First-principles data

[DFT (r2SCAN)] Ga2AlN2P (P3m1), +1.5% biaxial strain in the (0001) plane: density of states within about 0.4 eV of the Fermi level = 0.045 states/eV per atom, energy relative to the unstrained cell = 5.478 meV/atom, mean in-plane stress, positive in tension = 4.133 GPa
[DFT (PBE)] AlN (P-6m2) (remark: doubtful: the gap is so narrow that the bands may be crossed or inverted): calculated smallest direct gap = 1.515 eV; vs experimental value: AlN (F-43m): smallest direct gap = 5.93 eV (film, spectroscopic ellipsometry)
[DFT (PBE)] SnGe (P3m1): volume = 30.0 Å³/atom
[DFT (r2SCAN)] AuInCr4Se8 (F-43m), on the lattice of AuInCr4S8: net magnetic moment = 0.86 μB/atom
[DFT (PBEsol)] W3Ni2Al4 (C222), at 7.5 GPa: density of states within about 0.2 eV of the Fermi level = 0.709 states/eV per atom
[DFT (PBEsol)] wurtzite silver iodide (remark: without LO-TO splitting): highest zone-center phonon frequency = 124 cm-1; vs experimental value: AgI (P63mc): highest zone-centre phonon = 112 cm⁻¹ (nanostructure, Raman scattering)
[MACE-MPA-0 (machine-learned potential)] Cu3Au-type NbIr3, on the lattice of ZrIr3: shear modulus (Hill average) = 175.1 GPa, Young's modulus (Hill average) = 434.1 GPa, elastic constant C11 = 486.6 GPa, elastic constant C12 = 173.2 GPa, elastic constant C44 = 188.6 GPa, Poisson's ratio (Hill average) = 0.239
[RPBE] Zn3O4 (Fd-3m), +2.4% biaxial strain in the (111) plane, other dimensions held: calculated band gap = 0.00 eV
[DFT (PBE)] PdAuSn8 (C222), +3% uniaxial strain along [010]: density of states within about 0.2 eV of the Fermi level = 0.388 states/eV per atom
[DFT (r2SCAN)] La2CoNi7Zn2 (P-6m2), +3% biaxial strain in the (0001) plane: density of states within about 0.4 eV of the Fermi level = 0.833 states/eV per atom, spin polarisation near the Fermi level = -45.99 %, largest spin moment on one atom = 1.720 μB
[DFT (r2SCAN)] Sn2Ge2SeTe3 (Cm), -1.6% uniaxial strain along [001]: calculated smallest direct gap = 0.535 eV
[r2SCAN+rVV10] FeRu (P4/mmm), -0.5% uniaxial strain along [100] (remark: doubtful): volume = 11.7 Å³/atom
[DFT (PBE)] In2GaAl2P5 (Cm): mean distance from the P site to its 4 nearest neighbours = 2.462 Å
[DFT (PBEsol)] Hf4CoIr3Sb4 (P-43m): elastic constant C44 = 80.49 GPa, Poisson's ratio (Hill average) = 0.295, longitudinal speed of sound in a polycrystal = 4.610 km/s, transverse speed of sound in a polycrystal = 2.485 km/s, elastic Debye temperature = 304.9 K
[DFT (r2SCAN)] CdAl2Bi2 (Cmmm): formation energy = 0.30 eV/atom
[PET-OMat-S (machine-learned potential)] Mg4CBr4 (I4/mmm): elastic constant C11 = 49.75 GPa, elastic constant C12 = 79.61 GPa, elastic constant C13 = 32.62 GPa, elastic constant C33 = 83.43 GPa, elastic constant C44 = 17.17 GPa